Calculated properties

tetragonal FeGa<sub>2</sub>Se<sub>4</sub> [No. 82] by vdW-DF2 → density of states within about 0.2 eV of the Fermi level 0.527 states/eV per atom, spin polarisation near the Fermi level -98.80 %, largest spin moment on one atom 3.229 μB
rhombohedral ordered Hf<sub>0.75</sub>Ti<sub>0.25</sub>S<sub>2</sub> [No. 166] by DFT (r2SCAN) → electron effective mass 0.34 electron masses
monoclinic LuVO<sub>4</sub> [No. 13] by hybrid DFT (HSE06) → calculated band gap 3.3 eV; vs observed: LuVO4 (I41/amd): band gap = 3.8 eV (single crystal)
tetragonal Pb<sub>3</sub>Sn<sub>2</sub>SeTe<sub>4</sub> [No. 107], +1.2% axial strain in the [100] direction by PET-OMAD-S (machine-learned potential) → volume 32 Å³ per atom
Fr2CsHF2 [C2/m] by hybrid DFT (HSE06) → calculated band gap 3.7 eV
tetragonal MgSr<sub>2</sub>Al<sub>7</sub> [No. 115] by DFT (r2SCAN) → volume 23 Å³ per atom
tetragonal Ni<sub>2</sub>CuSn [No. 119] by DFT (r2SCAN) → resistivity from phonons at 300 K (in the basal plane) 8.448 μΩ cm, resistivity from phonons at 300 K (along c) 9.252 μΩ cm, electron-phonon coupling constant λ 0.268, electrons' mean free path at 300 K 9.094 nm
rhombohedral PbB<sub>2</sub>HfS<sub>6</sub> [No. 148] by DFT (r2SCAN) → volume 22 Å³ per atom
Y6In3PN2 [C2/m] by HSE12s → density of states within about 0.4 eV of the Fermi level 0.367 states/eV per atom
SC16 GaAs [No. 205] by GAM → volume 23 Å³ per atom; vs observed: GaAs (F-43m): volume = 22.59 Å³/atom (diffraction)
monoclinic SrH<sub>2</sub>PbO<sub>2</sub>BrCl [No. 8] by LAK (remark: doubtful: it includes the strain energy of another functional's geometry) → formation energy -1.9 eV per atom
monoclinic H<sub>4</sub>CuO<sub>2</sub>Br<sub>2</sub> [No. 12] by AM05+U+SOC (remark: not the ground state; doubtful) → electron effective mass 1.56 electron masses
cubic CrMn<sub>2</sub>Ga [No. 225], +1.2% isotropic strain within the (001) plane by DFT-PBEsol (remark: doubtful) → lowest optical phonon at the zone centre (negative if imaginary) 118.4 cm⁻¹
tetragonal HfPt<sub>2</sub>Au [No. 139], +1% isotropic strain within the (001) plane by PET-MAD-S 1.6 (machine-learned potential) → energy relative to the unstrained cell 2.687 meV/atom, mean in-plane stress, positive in tension 2.583 GPa
hexagonal AlN [No. 194] by PET-OMat-S (machine-learned potential) → volume 9 Å³ per atom; vs observed: AlN (P63mc): volume = 10.43 Å³/atom (diffraction)
gamma-nitrogen (N), at 2 gigapascals by CHGNet 0.3.0+D3(BJ) (machine-learned potential) → volume 16 Å³ per atom
tetragonal Cd<sub>2</sub>BeS<sub>2</sub>Te [No. 119] by DFT (r2SCAN) → hole mass (harmonic mean over directions) 0.480 m_e
tetragonal CrIr [No. 123] by MS-PBEl → density of states within about 0.4 eV of the Fermi level 0.931 states/eV per atom
rhombohedral Ag<sub>3</sub>AuTeSe [No. 146], +0.8% isotropic strain within the (0001) plane by DFT (r2SCAN) → lowest optical phonon at the zone centre (negative if imaginary) 41.34 cm⁻¹
wurtzite CdSe [P63mc] by DFT-PBEsol → calculated smallest direct gap 0.526 eV; vs observed: band gap = 1.8 eV (295 K)
monoclinic ordered MgSnP<sub>1.5</sub>As<sub>0.5</sub> [No. 5], +1.5% isotropic strain within the (001) plane by PET-MAD-S 1.6 (machine-learned potential) → volume 26 Å³ per atom
Y2B3C [Imm2] by DFT-PBEsol (remark: doubtful: the cell and its end members may not have kept one structure) → energy of mixing from YB2 and YC2 in the P6/mmm structure -90.09 meV/atom
triclinic SrCuAgGeS<sub>3</sub>Se [No. 1] by DFT-PBEsol → volume 21 Å³ per atom
monoclinic Be<sub>2</sub>Sn<sub>2</sub>BiSb<sub>3</sub> [No. 5] by DFT-PBEsol → volume 28 Å³ per atom